SnGeSeTe (Pm, No. 6)
functional: HSE06 hybrid DFT
computed smallest valence-to-conduction band gap at the same k-point: 1.061 eV

Sc4FePd (P4/mmm, No. 123)
functional: DFT (PBEsol)
density: 4.973 g/cc
average distance from each atom to its closest neighbor: 2.724 Å
cell length a: 3.151 Å
c lattice constant: 11.51 Å
mean Pd-site bond distance (CN = 8): 2.785 Å

Ta2Co3NiSi6 (R3m, No. 160), at a pressure of 3 GPa
functional: PET-OMAD-S (machine-learned potential)
atomic volume: 13.5 Å³/atom

UCo6Ge6 (P6/mmm)
functional: PBEsol+SOC
remark: doubtful
DOS near E_F (about ±0.4 eV): 1.123 states/eV per atom
largest single-site spin moment (m_max): 0.023 μB

YSn3 (Pm-3m, No. 221), with the lattice vectors of USn3
functional: MACE-MPA-0 (machine-learned potential)
shear modulus (VRH average): 19.32 GPa
VRH-averaged elastic modulus E: 53.65 GPa
c11: 91.77 GPa
c12: 74.53 GPa
c44: 32.87 GPa
Poisson's ratio (Voigt–Reuss–Hill average): 0.389

Mn2CoS2O4 (Cm, No. 8), uniaxial strain ε = +0.8% along [010]
functional: rev-vdW-DF2
computed VBM–CBM gap: 0.00 eV

CeRhIn (P-62m), +0.75% biaxial strain in the (0001) plane
functional: r2SCAN meta-GGA
strain perpendicular to the (0001) plane: -0.976 %

MnFeCo3Ni3 (Cccm, No. 66)
functional: r2SCAN meta-GGA
DOS near E_F (about ±0.4 eV): 0.714 states/eV per atom
near-E_F spin polarization: -52.15 %
largest single-site spin moment (m_max): 3.269 μB

CdTa2O6 (C2/m, No. 12)
functional: DFT (PBEsol)
reciprocal of the direction-averaged inverse hole effective mass: 1.145 m₀

Hf2Rh6C (Fm-3m, No. 225)
functional: DFT (PBEsol)
Poisson's ratio (Voigt–Reuss–Hill average): 0.302
longitudinal wave velocity of the polycrystalline aggregate: 5.615 km s⁻¹
v_t (polycrystal): 2.989 km s⁻¹
Θ_D (elastic): 414.5 K

Fe7Ga (I4/mmm)
functional: HSE06 hybrid DFT
DOS near E_F (about ±0.2 eV): 0.382 states/eV per atom
near-E_F spin polarization: -40.26 %
largest single-site spin moment (m_max): 3.103 μB

W3S2Se2Te2 (P3m1, No. 156), (0001) in-plane biaxial strain of -3%
functional: MACE-MPA-0+D3(BJ) (machine-learned potential)
energy difference ΔE with respect to the unstrained lattice: 23.68 meV atom⁻¹
half-trace of the in-plane stress tensor (compression negative): -6.346 GPa

SrZrSb (I4/mmm, No. 139)
functional: r2SCAN meta-GGA
cell length a: 4.490 Å
c lattice constant: 17.73 Å
density: 5.588 g/cc
average distance from each atom to its closest neighbor: 3.160 Å
shortest Sb–X distance (X in the first shell): 3.084 Å
longest Sb bond length in the first coordination shell: 3.690 Å

orthorhombic AgCNS (Pnnm, No. 58)
functional: DFT (PBEsol)
atomic volume: 19.6 Å³/atom
observed: volume = 20.16 Å³/atom (diffraction)

V2CrRh5 (Amm2, No. 38), ordered, space group Amm2, 100% unlike pairs
functional: r²SCAN+rVV10
remark: not the ground state
DOS near E_F (about ±0.4 eV): 0.754 states/eV per atom
near-E_F spin polarization: -5.72 %
largest single-site spin moment (m_max): 2.756 μB

Mg3ZnV2O8 (R-3m, No. 166), uniaxial strain ε = +2.4% along [0001]
functional: DFT (PBEsol)
atomic volume: 10.5 Å³/atom